Computed values

With PET-OMat-S (machine-learned potential), we obtain for orthorhombic W$_{3}$Ge$_{2}$Si$_{4}$ in Fmm2 a shear modulus (Hill average) of 144.2 GPa and a Young's modulus (Hill average) of 348.1 GPa.
With r²SCAN, we obtain for tetragonal NbNiAl$_{2}$ (100) in I$\bar{4}$m2 (5.7 Å film) a work function of 4.29 eV.
Calculations on antimony substituting for zirconium (Sb$_{\mathrm{Zr}}$) in trigonal ordered Zr$_{0.5}$Ti$_{0.5}$S$_{1.5}$Se$_{0.5}$ in P3m1 (1 in 4) with r2SCAN+rVV10 (remark: doubtful) yield a net spin moment of the cell of 0.124 μB and a largest spin moment on one atom of 0.020 μB.
With PBE+D3(BJ), we obtain for monoclinic VSnSe$_{4}$ in C2/m a volume of 22.3 Å³/atom.
With PBEsol, we obtain for rock-salt NbC (001) in Fm$\bar{3}$m (6.7 Å film) a work function of 3.63 eV. In the lab, NbC (Fm-3m) shows a work function of 3.8 eV.
With PBE, we obtain for monoclinic KScHfSnO$_{6}$ in Pm a mean electronic relative permittivity of 4.194 and a long-wavelength refractive index (mean over directions) of 2.048.
Calculations on W3Ag in Cmmm with PET-MAD-S 1.6 (machine-learned potential) yield a volume of 16.2 Å³/atom.
With PBEsol, we obtain for monoclinic ordered Cs$_{0.25}$Rb$_{0.75}$AsO$_{2}$ in Pm a formation energy of -1.51 eV/atom.
With PBE+D3(BJ), we obtain for O1-NiO$_{2}$ in P$\bar{3}$m1 (under -0.5% of biaxial strain in the (0001) plane) a lattice constant a of 2.804 Å and a lattice constant c of 4.408 Å.
With PBE+D3(BJ), we obtain for a nanosheet of 2H-GaS (1 layer) a cleavage energy of 0.29 J/m2.
With mBJ, we obtain for neutral antisite zinc on the cadmium sublattice (Zn$_{\mathrm{Cd}}$) (site 3 of 3) in trigonal Cd$_{3}$Zn$_{3}$S$_{5}$Se in P3m1 (36-atom cell) a theoretical widest gap near the Fermi level of 1.948 eV and a theoretical gap between filled and empty levels of 1.948 eV.
Calculations on the (100) surface of LaCuOSe in P4/nmm (8.0 Å film) with HSE06 yield a theoretical band gap of 2.35 eV. As measured, bulk LaCuOSe (P4/nmm) has a band gap of 2.8 eV (direct).
Calculations on IrPtSi2 in Pmn21 with PBE (remark: doubtful: it includes the strain energy of another functional's geometry) yield a formation energy of -0.72 eV/atom.
Calculations on a neutral missing aluminum atom (V$_{\mathrm{Al}}$) in γ-TiAl in P4/mmm (32-atom cell, Ti-rich) with PBE yield a formation energy of 1.90 eV.
With HSE06@PBE, we obtain for rhombohedral SiC$_{3}$ (11$\bar{2}$0) in R3m (5.6 Å film) a theoretical smallest direct gap of 1.211 eV.
Calculations on PbTiO3 in R3m with PBE yield a volume of 12.9 Å³/atom. When PbTiO3 (P4mm) is measured, the volume is 12.62 Å³/atom (298 K, diffraction).